First-principles data

Task: estimate the SevenNet-0 (machine-learned potential) result for TiNb2RuN4 (space group P-3m1).
Answer: volume 10.6 Å3/atom

Task: estimate the rVV10 result for Na2PtI6 (space group R-3).
Answer: volume 35.0 Å3/atom

Measurements on PbCl4 (C2/c) at ambient pressure find a volume of 30.40 Å³/atom (150 K, diffraction).
Task: estimate the MACE-MPA-0+D3(BJ) (machine-learned potential) result for tetrachloroplumbane (space group C2/c) (under 4.5 GPa).
Answer: volume 24.7 Å3/atom

Task: estimate the DFT-PBEsol result for GaAl₄N₅ (space group I4/m) (under 4 GPa).
Answer: volume 8.4 Å3/atom

Q: What does DFT-HSE06 give for SrAu₂GaSn (space group Imm2)?
A: The volume is 23.3 Å3/atom.

Q: What does DFT-PBEsol give for MgCdHg₂Se₄ (space group I-42m) ([100] axis strained uniaxially by +0.8%)?
A: The volume is 28.0 Å3/atom.

Q: What does DFT-HSE06 give for Rh4Ni (space group I4/m) (at 5 GPa)?
A: The volume is 12.7 Å3/atom.

Q: What does PET-OMat-S (machine-learned potential) give for PbGe₄ (space group R3m)?
A: The volume is 27.7 Å3/atom.

Q: What does DFT-r2SCAN give for In₆N₃PAs₂ (space group P31m) (under 4 GPa)?
A: The volume is 20.2 Å3/atom.

Q: What does DFT-PBEsol give for FrCsAgAlCl6 (space group F-43m)?
A: The volume is 26.0 Å3/atom.

Task: estimate the SevenNet-l3i5+D3(BJ) (machine-learned potential) result for MgPbBr4 (space group P2/m).
Answer: volume 30.8 Å3/atom

Task: estimate the DFT-HSE06 result for YScO3 (space group R3c).
Answer: volume 12.8 Å3/atom

Q: What does AM05 give for Ta4Nb4NiPd3 (space group I4mm) (at 6 GPa)?
A: The volume is 15.8 Å3/atom.

Task: estimate the vdW-DF-C09 result for Al₃In₂NAs₄ (space group Imm2).
Answer: volume 22.3 Å3/atom

Q: What does rSCAN give for Cd₂SnGeAs₄ (space group I-4)?
A: The volume is 26.7 Å3/atom.

Q: What does DFT-r2SCAN give for NaHgBiS₄ (space group I-4)?
A: The volume is 30.3 Å3/atom.

Task: estimate the DFT-r2SCAN result for BeCdSe₂ (space group P-4m2) ((001) biaxial strain, ε = -0.5%).
Answer: volume 22.4 Å3/atom

Q: What does DFT-PBEsol give for BaMgIn₃ (space group I4mm)?
A: The volume is 28.6 Å3/atom.

Task: estimate the DFT-PBEsol result for Ba₂YAg₅S₆ (space group C2/m).
Answer: volume 22.1 Å3/atom

Task: estimate the DFT-r2SCAN result for MgCdGe₂P₃As (space group P1).
Answer: volume 22.9 Å3/atom

Q: What does PET-OMat-S (machine-learned potential) give for TiCoNi (space group Imma)?
A: The volume is 12.4 Å3/atom.

Task: estimate the DFT-PBEsol result for In₄BAs₂PSb₂ (space group Cm) ((001) biaxial strain, ε = -1.6%).
Answer: volume 25.9 Å3/atom

Task: estimate the SG4 result for Zn3InSnSe2 (space group R-3m).
Answer: volume 19.7 Å3/atom

In experiments on AgAlSe2 (I-42d), the volume is 23.83 Å³/atom (diffraction).
Q: What does DFT-r2SCAN give for silver aluminium diselenide (space group P3m1)?
A: The volume is 21.4 Å3/atom.